Within optB88-vdW, orthorhombic ordered Zr0.5Ti2.5S4 (space group #65) (ε = +3% along [001], all other strain components zero) is found to have a density of states N(E) averaged over approximately E_F ± 0.4 eV of 0.796 states/eV per atom.
As measured, C6H6N2OS2 (P21) has a volume of 11.79 Å³/atom (203 K, diffraction). Within r2SCAN+D3(BJ), monoclinic C6H6N2OS2 (space group #4) is found to have an average volume per atom of 11.2 Å³ per atom.
Within r2SCAN+D3(BJ), TaNbTe (space group P4mm) is found to have a density of states N(E) averaged over approximately E_F ± 0.2 eV of 0.727 states/eV per atom.
cubic PdPt3Ge8 (palladium platinum germanide) (space group #221) (using the PdPt3Sn8 cell parameters) was studied in r2SCAN, where its average nearest-neighbor distance equals 2.800 Å and its average Ge-site bond length (4 nearest neighbors) equals 2.812 Å.
Ti2Ta2Cr2C3 (space group C2/m) was studied in MACE-MPA-0 (machine-learned potential) (remark: without LO-TO splitting), where its highest phonon wavenumber at q = 0 (without LO–TO splitting) equals 629 1/cm.
Within r2SCAN, monoclinic YAgTe2 (yttrium silver telluride) (space group #12) is found to have a harmonic mean of the directional hole effective masses of 0.302 m_e, a Voigt–Reuss–Hill shear modulus of 17.36 GPa, a Hill-averaged Young's modulus of 44.66 GPa, a Poisson's ratio ν_H in the Hill approximation of 0.286 and a speed of sound (longitudinal, polycrystalline) of 3.102 km/s.
tetragonal NaHg2GaS4 (sodium mercury gallium sulfide) (space group #121) was studied in PBEsol, where its density equals 5.302 g/cm3, its average nearest-neighbor distance equals 2.412 Å, its unit cell dimension a equals 6.088 Å, its c-axis lattice parameter equals 10.51 Å and its average Na-site bond length (4 nearest neighbors) equals 2.703 Å.
Experiment gives unstrained CdSe (P63mc) a volume of 28.05 Å³/atom (diffraction). Within mBEEF, zinc-blende CdSe (space group F-43m) (+1.6% biaxial strain in the (110) plane) is found to have an average volume per atom of 29.8 Å³ per atom.